CuGe2SnO5 [P3m1] / DFT (LDA) / density of states within about 0.2 eV of the Fermi level: 0.261 states/eV per atom
FePtNi2 [Pmmm] / WC / density of states within about 0.2 eV of the Fermi level: 1.067 states/eV per atom / mean Fermi velocity: 2.650 10⁵ m/s / spin polarisation near the Fermi level: -53.47 % / largest spin moment on one atom: 2.849 μB
fluorite-type Al2Cu [Fm-3m] / DFT-PBEsol / density of states within about 0.2 eV of the Fermi level: 0.279 states/eV per atom / mean Fermi velocity: 11.39 10⁵ m/s
TiCu [P-6m2], -2.4% biaxial strain in the (0001) plane, other dimensions held / DFT-PBEsol / density of states within about 0.2 eV of the Fermi level: 0.952 states/eV per atom / mean Fermi velocity: 3.219 10⁵ m/s / mean in-plane stress, positive in tension: -7.418 GPa
Au3Fe [C2/m] / DFT-PBEsol / density of states within about 0.2 eV of the Fermi level: 0.704 states/eV per atom / mean Fermi velocity: 4.009 10⁵ m/s / spin polarisation near the Fermi level: -61.75 % / largest spin moment on one atom: 2.972 μB; vs experiment: Au3Fe (alloy, Fm-3m): ordered moment 3 μB (for Fe, SQUID magnetometry)
PbGe [P3m1], on the lattice of SnGe / DFT (LDA) / density of states within about 0.2 eV of the Fermi level: 0.314 states/eV per atom
TiTaO4 [Cmmm], at 10 GPa / LAK / density of states within about 0.2 eV of the Fermi level: 0.404 states/eV per atom / spin polarisation near the Fermi level: 70.66 % / largest spin moment on one atom: 0.472 μB
NbWO4 [Cmmm], -2.4% biaxial strain in the (100) plane, other dimensions held / DFT-PBE / density of states within about 0.2 eV of the Fermi level: 0.473 states/eV per atom / energy relative to the unstrained cell: 28.56 meV/atom / mean in-plane stress, positive in tension: -17.76 GPa
LuSi [Cmcm] / DFT-PBEsol / density of states within about 0.2 eV of the Fermi level: 0.456 states/eV per atom / mean Fermi velocity: 5.110 10⁵ m/s
ScIn3B3 [R3m], +1.5% biaxial strain in the (0001) plane / DFT-PBE / density of states within about 0.2 eV of the Fermi level: 0.390 states/eV per atom
Hf4AlGeC2 [P-6m2], on the lattice of Ti4AlGeC2 / SCAN / density of states within about 0.2 eV of the Fermi level: 0.320 states/eV per atom
In2B2N3P [P3m1] / DFT (LDA) / density of states within about 0.2 eV of the Fermi level: 0.277 states/eV per atom
Hf3Nb2C5 [R-3m] / DFT (LDA) / density of states within about 0.2 eV of the Fermi level: 0.246 states/eV per atom
Ti2CGe MAX phase / DFT-PBEsol / density of states within about 0.2 eV of the Fermi level: 0.408 states/eV per atom
LiInPtSn [F-43m] / WC+SOC / density of states within about 0.2 eV of the Fermi level: 0.279 states/eV per atom / mean Fermi velocity: 7.876 10⁵ m/s
bcc Ta / DFT (LDA) / density of states within about 0.2 eV of the Fermi level: 1.290 states/eV per atom / mean Fermi velocity: 6.326 10⁵ m/s
Ag4CuNiSn2 [Pm] / DFT-PBEsol / density of states within about 0.2 eV of the Fermi level: 0.397 states/eV per atom
Ba2BiNbO6 [P4/mmm] / DFT-PBEsol / density of states within about 0.2 eV of the Fermi level: 0.133 states/eV per atom
Cu [Fm-3m] / DFT-PBE / density of states within about 0.2 eV of the Fermi level: 0.307 states/eV per atom / mean Fermi velocity: 10.79 10⁵ m/s
CaYPS [P4/mmm], -2.4% biaxial strain in the (100) plane, other dimensions held / DFT-PBEsol / density of states within about 0.2 eV of the Fermi level: 0.043 states/eV per atom / energy relative to the unstrained cell: 16.16 meV/atom / mean in-plane stress, positive in tension: -4.886 GPa
Ti3Mn3Sn2 [P-6m2] / DFT-PBEsol (remark: doubtful) / density of states within about 0.2 eV of the Fermi level: 1.298 states/eV per atom / spin polarisation near the Fermi level: -20.79 % / largest spin moment on one atom: 2.542 μB
FeNbAs2Cl2 [P-6m2], +2% biaxial strain in the (0001) plane / PBE+D3(BJ) / density of states within about 0.2 eV of the Fermi level: 0.566 states/eV per atom / spin polarisation near the Fermi level: 24.44 % / largest spin moment on one atom: 0.519 μB / energy relative to the unstrained cell: 4.532 meV/atom / mean in-plane stress, positive in tension: 2.145 GPa
Co3Pd [Imm2], -3% uniaxial strain along [100] / DFT (LDA) / density of states within about 0.2 eV of the Fermi level: 0.909 states/eV per atom / mean Fermi velocity: 3.333 10⁵ m/s / spin polarisation near the Fermi level: -68.12 % / largest spin moment on one atom: 1.724 μB
La2RuAlO6 [I4/m], +0.5% biaxial strain in the (001) plane / DFT-PBEsol / density of states within about 0.2 eV of the Fermi level: 0.428 states/eV per atom / spin polarisation near the Fermi level: -84.35 % / largest spin moment on one atom: 0.540 μB / energy relative to the unstrained cell: 0.581 meV/atom / mean in-plane stress, positive in tension: 1.623 GPa